{"compound": "AgInTe2", "space_group": "P-4m2", "experiment": "AgInTe2 (I-42d): volume 33.02 Å³/atom (diffraction)", "method": "PBE", "atomic volume [A^3/atom]": 34.7}
{"compound": "Al5 N6 Y1", "space_group": "P2/m, no. 10", "method": "PET-OMAD-S (machine-learned potential)", "atomic volume [A^3/atom]": 9.4}
{"compound": "Al6 Mo1 Ti1", "space_group": "P4/mmm, no. 123", "method": "PET-MAD-S 1.6 (machine-learned potential)", "atomic volume [A^3/atom]": 15.1}
{"compound": "rutile VO2", "space_group": "P42/mnm", "experiment": "volume 9.77 Å³/atom (diffraction)", "method": "CHGNet 0.3.0 (machine-learned potential)", "remark": "doubtful: it relaxed to a cell whose proportions differ from the given one's by over 8%", "atomic volume [A^3/atom]": 10.3}
{"compound": "Ge1 Pt6 Si2", "space_group": "P-6, no. 174", "system": "+3% (0001) biaxial strain", "method": "PBEsol", "atomic volume [A^3/atom]": 14.8}
{"compound": "tetragonal lead(II) titanate", "system": "-0.8% (110) biaxial strain", "experiment": "unstrained PbTiO3 (P4mm): volume 12.63 Å³/atom (diffraction)", "method": "PBEsol", "atomic volume [A^3/atom]": 12.6}
{"compound": "La3FeAl2O9", "space_group": "P4/mmm", "method": "MACE-MPA-0 (machine-learned potential)", "atomic volume [A^3/atom]": 11.5}
{"compound": "Al4 As1 P1 Sb2", "space_group": "Pm, no. 6", "method": "PET-OMat-S (machine-learned potential)", "atomic volume [A^3/atom]": 26.0}
{"compound": "PbHgSSe", "space_group": "R3m", "system": "at 2 GPa", "method": "LDA", "atomic volume [A^3/atom]": 22.7}
{"compound": "ordered In0.5Al0.5P", "space_group": "P-4m2, no. 115", "system": "uniaxially strained by +0.5% along [001]", "method": "GFN1-xTB (tight binding)", "atomic volume [A^3/atom]": 23.8}
{"compound": "bismuth monoselenide", "space_group": "P63/mmc, no. 194", "experiment": "BiSe (Fm-3m): volume 26.87 Å³/atom (diffraction)", "method": "LDA", "atomic volume [A^3/atom]": 26.6}
{"compound": "Eu2CrMnBi4", "space_group": "Imm2", "method": "r2SCAN", "atomic volume [A^3/atom]": 28.5}
{"compound": "Ge2 Nb1 Si2 W1", "space_group": "Amm2, no. 38", "method": "r2SCAN", "atomic volume [A^3/atom]": 14.8}
{"compound": "Al2 Ga1 N5 Sc2", "space_group": "R-3m, no. 166", "method": "PBEsol", "atomic volume [A^3/atom]": 9.7}
{"compound": "TeMoO6", "space_group": "I4/m", "method": "SevenNet-l3i5 (machine-learned potential)", "atomic volume [A^3/atom]": 13.4}
{"compound": "PdCoOSe", "space_group": "R3m", "system": "+1.5% uniaxial strain along [0001]", "method": "PBEsol", "atomic volume [A^3/atom]": 13.7}
{"compound": "In1 Ni2 Sb1", "space_group": "Immm, no. 71", "system": "P = 8 GPa", "method": "PET-OMat-S (machine-learned potential)", "atomic volume [A^3/atom]": 15.3}
{"compound": "ordered WS0.75Se1.25", "space_group": "P3m1, no. 156", "system": "ordering with P3m1 symmetry, 25% of pairs unlike", "method": "GFN1-xTB (tight binding)", "atomic volume [A^3/atom]": 18.1}
{"compound": "Ba3 O9 Sn1 Ti2", "space_group": "P4/mmm, no. 123", "system": "P = 15 GPa", "method": "PET-MAD-S 1.6 (machine-learned potential)", "atomic volume [A^3/atom]": 12.2}
{"compound": "ordered Ga0.5Al0.5N", "space_group": "Cm, no. 8", "system": "+2% (010) biaxial strain", "method": "PBE", "atomic volume [A^3/atom]": 11.5}
{"compound": "Co2 Fe3 Mn1", "space_group": "P-3m1, no. 164", "system": "-1% (10-10) biaxial strain", "method": "PBEsol", "atomic volume [A^3/atom]": 10.8}
{"compound": "In1 N8 Sc6 Y1", "space_group": "Cmmm, no. 65", "system": "+1.5% (001) biaxial strain", "method": "PBE", "atomic volume [A^3/atom]": 12.4}
{"compound": "half-Heusler ZrCoBi", "system": "uniaxially strained by +1.5% along [110]", "method": "LDA", "atomic volume [A^3/atom]": 19.1}
{"compound": "Fe3 Ni1 Pt1 Ru1", "space_group": "P4mm, no. 99", "method": "SevenNet-l3i5 (machine-learned potential)", "remark": "not the ground state", "atomic volume [A^3/atom]": 12.7}
{"compound": "B8 N7 P1", "space_group": "Cm, no. 8", "system": "uniaxially strained by -1.6% along [100]", "method": "GFN1-xTB (tight binding)", "atomic volume [A^3/atom]": 6.5}
{"compound": "In2GaN3", "space_group": "P3m1", "system": "-3% biaxial strain in the (0001) plane", "method": "GFN1-xTB (tight binding)", "atomic volume [A^3/atom]": 15.1}
{"compound": "Co1 Mn2 Ni1", "space_group": "Pmmm, no. 47", "system": "-0.5% (001) biaxial strain", "method": "PET-OMat-S (machine-learned potential)", "atomic volume [A^3/atom]": 10.5}
{"compound": "Al2 Ca1 Hf1 O6", "space_group": "P4/mmm, no. 123", "method": "r2SCAN", "atomic volume [A^3/atom]": 9.6}
{"compound": "HfSiC2", "space_group": "P3m1", "method": "PBE", "atomic volume [A^3/atom]": 13.1}
{"compound": "Mg1 S3 Zn2", "space_group": "P3m1, no. 156", "method": "LDA", "atomic volume [A^3/atom]": 19.9}
{"compound": "rock-salt scandium monophosphide", "experiment": "volume 18.74 Å³/atom (diffraction)", "method": "r2SCAN+rVV10", "atomic volume [A^3/atom]": 18.7}
{"compound": "MnCoB2", "space_group": "P21/m", "method": "PBEsol", "atomic volume [A^3/atom]": 7.8}